Simulation summary

## Be4TeO7 [F-43m]
HSE06 results
volume: 9.0 Å³/atom
experimental value: volume 9.06 Å³/atom (diffraction)

## scheelite-type barium tungstate [I41/a]
HSE06 results
net magnetic moment: 0.00 μB/atom

## ThGeSe [Imm2]
r2SCAN+rVV10 results
calculated band gap: 0.00 eV

## Ba3SbF4 [P4/mmm]
HSE06, on r2SCAN+rVV10's cells results
HSE06 gap's slope with the logarithm of the volume: -3.64 eV
HSE06 gap's slope with pressure: 72.6 meV per GPa

## PtBe3B (platinum beryllium boride) [R3c]
a learned potential, on a structure that the potential relaxed and DFT didn't results
volume by a learned potential, on a structure that it relaxed and DFT didn't: 9.63 Å³ per atom
formation energy by a learned potential, on a structure that it relaxed and DFT didn't: -0.081 eV per atom
energy above rivals by a learned potential, on a structure that it relaxed and DFT didn't: 380 meV per atom

## SnGeI4 [P21], temperature: 300, doping: 20
a constant relaxation time in r2SCAN results
Seebeck coefficient with 10²⁰ electrons per cm³ at 300 K from the bands alone: -214 μV/K
Seebeck coefficient with 10²⁰ holes per cm³ at 300 K from the bands alone: 154 μV/K

## RhBe5 intermetallic [F-43m]
r2SCAN results
net magnetic moment: 0.00 μB/atom

## Rb2Ti2O5 [C2/m]
r2SCAN's bands and phonons, by Fröhlich's formula results
Fröhlich coupling α of the more strongly coupled carrier, with r2SCAN's phonons: 6.9

## BaZrCl6 (barium zirconium chloride) [R-3]
PBEsol results
density: 3.05 g/cm³
experimental value: BaZrCl6 (phase not stated): density 3.15 g/cm³ (298 K)

## NaPd3 intermetallic [R-3m]
r2SCAN results
density: 8.06 g/cm³
energy above competing phases: 61 meV/atom
cohesive energy: 3.41 eV/atom
states at Fermi level: 0.67 per eV per atom

## Na2Cu2ZrS4 (sodium copper zirconium sulfide) [C2/m]
HSE06 results
calculated band gap: 0.84 eV

## LuBi2S4Cl [C2/m]
r2SCAN, of the electrons alone results
refractive index: 2.785
birefringence: 0.279

## CuTlSi2P4 [I-4]
HSE06 results
net magnetic moment: 0.00 μB/atom

## Ca4Rh6TlP6 (calcium rhodium thallium phosphide) [Im-3m]
PBEsol, quasi-harmonic to first order results
mean linear thermal expansion at 300 K by PBEsol: 11.7 10⁻⁶/K
mean linear thermal expansion from 300 to 1000 K by PBEsol: 12.4 10⁻⁶/K
mean Grüneisen parameter at 300 K by PBEsol: 1.57
thermal pressure coefficient at 300 K by PBEsol: 3.48 MPa/K

## Th3Mg2C (thorium magnesium carbide) [P4132]
PBEsol results
formation energy: -0.03 eV/atom

## sodium antimonite [C2/m]
r2SCAN results
formation energy: -1.54 eV/atom